Computed values

MnP-type NiSi (Pnma), +2% uniaxial strain along [100]
functional: LDA
N(E) within ~0.2 eV of E_F: 0.241 states/eV per atom
E_strained − E_unstrained: 2.874 meV atom⁻¹
uniaxial stress σ (positive in tension): 4.019 GPa

Cu3SbSe4 (P-43m, No. 215)
functional: LDA
volume: 21.4 Å^3/atom
experimental value: Cu3SbSe4 (I-42m): volume = 22.59 Å³/atom (diffraction)

BaSe (P63/mmc)
functional: evGW0@PBEsol
computed minimum direct energy gap: 3.252 eV
experimental value: BaSe (NaCl type, Fm-3m): smallest direct gap = 3.66 eV (single crystal, 2 K, direct gap at X point)

PtTe2 (P-3m1, No. 164)
functional: r²SCAN+SOC
N(E) within ~0.2 eV of E_F: 0.437 states/eV per atom

Ca2ThTe4 (Cmmm)
functional: r²SCAN+D3(BJ)-ATM
remark: doubtful
m_e*: 0.50 m₀

Ir2Zr2Ca (I4/mmm, No. 139)
functional: HSE06
remark: without LO-TO splitting
ω_max(Γ): 240 1/cm

GaInRbCsO4 (I-4, No. 82), at 6 gigapascals
functional: DD-r²SCANH+SOC
computed E_g: 5.59 eV

Hf2Zr2C (P-3m1)
functional: LDA
computed E_g: 0.00 eV